DFT results

Q: What does rev-vdW-DF2 give for an atomically thin sheet of PtSnSe4 (space group P2/c) (layer number N = 1)?
A: The theoretical bandgap is 1.4 eV.

Task: estimate the DFT-PBEsol result for LiGeNbO5 (space group Pnma).
Answer: theoretical bandgap 3.5 eV

Q: What does DFT-PBE give for an aluminum nitride(110) slab (space group F-43m) (film 14.0 angstroms in thickness)?
A: The theoretical bandgap is 2.6 eV.
In experiments on bulk AlN (zincblende, F-43m), the band gap is 5.34 eV.

Q: What does PBEsol+D3 give for bismuth(III) selenide (space group Pnma)?
A: The theoretical bandgap is 0.9 eV.
Experiment gives Bi2Se3 (tetradymite, R-3m) a band gap of 0.27 eV (298 K).

Task: estimate the WC result for the (111) surface of bcc Fe (space group Im-3m) (8.9 Å film).
Answer: theoretical bandgap 0.0 eV
Measurements on bulk Fe (Im-3m) find a band gap of 0 eV (a metal, no gap).

Task: estimate the WC result for Nb2Cd3P4 (space group P-43m).
Answer: theoretical bandgap 0.0 eV

Q: What does DFT-PBEsol give for fluorite calcium fluoride?
A: The theoretical bandgap is 7.5 eV.
When CaF2 (Fm-3m) is measured, the band gap is 12.0 eV (fluorite).

Q: What does PBE0@PBE give for indium monosulfide (space group P63/mmc) (remark: doubtful: the k-mesh, or the interpolation on it, may be too coarse)?
A: The theoretical bandgap is 2.3 eV.
Experimentally, InS (orthorhombic, Pnnm) has a band gap of 2.11 eV (single crystal, 10 K, optical absorption).

Q: What does HSE06@PBE give for an atomically thin sheet of CdI2-type magnesium iodide (space group P-3m1) (layer number N = 1)?
A: The theoretical bandgap is 4.6 eV.

Task: estimate the DFT-r2SCAN result for Ag8O3F (space group P-3m1).
Answer: theoretical bandgap 0.0 eV

Q: What does DFT-PBEsol give for an ordered Ge0.5Si0.5O2(001) slab (space group C2) (film 19.0 angstroms in thickness)?
A: The theoretical bandgap is 2.8 eV.

Q: What does DFT-PBEsol give for an ordered Zr0.5Hf0.5N(110) slab (space group P4/mmm) (film 11.3 angstroms in thickness)?
A: The theoretical bandgap is 0.0 eV.

Task: estimate the DFT-PBE result for NaCl-type thallium(I) iodide.
Answer: theoretical bandgap 2.2 eV
Experiment gives TlI (Cmcm) a band gap of 2.79 eV.

Q: What does PBE0@PBE give for the (0001) surface of beta-Ge3N4 (space group P63/m) (6.2 Å film)?
A: The theoretical bandgap is 3.0 eV.

Task: estimate the HSE06@PBE result for a wurtzite magnesium telluride(10-10) slab (film 8.0 angstroms in thickness).
Answer: theoretical bandgap 3.2 eV
In the lab, bulk MgTe (β, wurtzite, P63mc) shows a band gap of 3.49 eV (direct).

Task: estimate the DFT (LDA) result for an ordered Sc0.5In0.5N(010) slab (space group Pmmn) (film 6.9 angstroms in thickness).
Answer: theoretical bandgap 1.3 eV

Q: What does DFT-PBE give for ordered Si0.5Ge2.5N4 (space group R-3m)?
A: The theoretical bandgap is 2.2 eV.

Task: estimate the DFT (LDA) result for vacancy-ordered double perovskite Rb2SnCl6 (space group Fm-3m).
Answer: theoretical bandgap 2.3 eV
As measured, it has an optical gap of 4.42 eV (powder, diffuse reflectance).

Task: estimate the r2SCAN+D4 result for Ga4TeSe2S (space group P3m1).
Answer: theoretical bandgap 1.0 eV

Q: What does DFT-r2SCAN give for β-NaFeO2-type magnesium silicon nitride?
A: The theoretical bandgap is 4.6 eV.
In the lab, it shows a band gap of 5.6 eV (wurtzite-type superstructure, orthorhombic, powder, X-ray absorption and emission spectroscopy).

Q: What does DFT (LDA) give for ordered Ge0.9Sn0.1 (space group Cm)?
A: The theoretical bandgap is 0.0 eV.
Experimentally, Ge0.9Sn0.1 (alloy, Fd-3m) has a smallest direct gap of 0.53 eV (film, 59 nm, 82 K, photovoltage spectroscopy).

Task: estimate the DFT-HSE06 result for an ordered AlP0.6As0.4(11-20) slab (space group R3m) (film 3.9 angstroms in thickness).
Answer: theoretical bandgap 2.8 eV

Task: estimate the HSE03 result for Al2FeF9 (space group P-3m1).
Answer: theoretical bandgap 4.9 eV

Q: What does DFT-PBEsol give for palladium aluminate (space group Fd-3m)?
A: The theoretical bandgap is 0.0 eV.